At the DFT (PBEsol) level, La2Rh4ZnIn5 (Cmmm) (remark: doubtful: the cell and its end members may not have kept one structure) shows a formation energy referenced to the P6/mmm phases of LaRh₂Zn₃ and LaRh₂In₃ of 4.271 meV atom⁻¹.
According to hybrid DFT (HSE06), Cs2HfF6 (P-3m1) has a volume of 21 A^3/atom. In experiments on it, the volume is 19.65 Å³/atom (diffraction).
According to DFT (r2SCAN), monoclinic Hg₃NBr₃ (No. 6) (on the lattice of Hg3NI3) has a theoretical E_g^dir of 0.663 eV.
According to HSE06+D3(BJ), monoclinic Sn₂SSeTe₂ (No. 6) has a volume of 26 A^3/atom.
According to DFT (PBEsol), orthorhombic Y₃TaO₇ (No. 63) has a volume of 13 A^3/atom. When Y3TaO7 (C2221) is measured, the volume is 13.17 Å³/atom (diffraction).
At the DFT (r2SCAN) level, monoclinic Y₂O₂S (No. 15) shows a lowest zone-centre optic mode frequency (negative when imaginary) of 80.43 1/cm, an average high-frequency dielectric constant of 4.813 and a long-wavelength refractive index n_∞ averaged over polarisation directions of 2.194. In experiments on Y2O2S (P-3m1), the refractive index is 2.16.
According to DFT (r2SCAN), tetragonal BaMg₂Cu₂ (No. 139) (+1.5% uniaxial strain along [001]) (remark: without LO-TO splitting) has a top zone-centre optical mode of 248 1/cm.
At the DFT (r2SCAN) level, TiNbNi2Zn2 (P-3m1) shows a length of lattice vector a of 4.254 Å, a unit-cell parameter c of 5.114 Å, a volumetric mass density of 8.057 g/cm3, a ⟨d_NN⟩ of 2.490 Å, a shortest Ti–X distance (X in the first shell) of 2.557 Å and a distance from titanium to the furthest atom in its first coordination sphere of 2.779 Å.
At the PET-OMAD-S (machine-learned potential) level, tetragonal Al₂SiS (No. 122) shows a ΔE_f of -0.3 eV per atom.
According to SG4, tetragonal Sr₂AgMg (No. 123) has an average DOS within approximately ±0.2 eV of the Fermi level of 0.882 states/eV per atom.
At the r²SCAN+D3(BJ) level, rhombohedral TaSe₂ (No. 166) (remark: without LO-TO splitting) shows a top zone-centre optical mode of 269 1/cm.
At the HSE06+BSE level, KNO3 (R3m) shows a binding energy of the first direct exciton of 4.380 eV.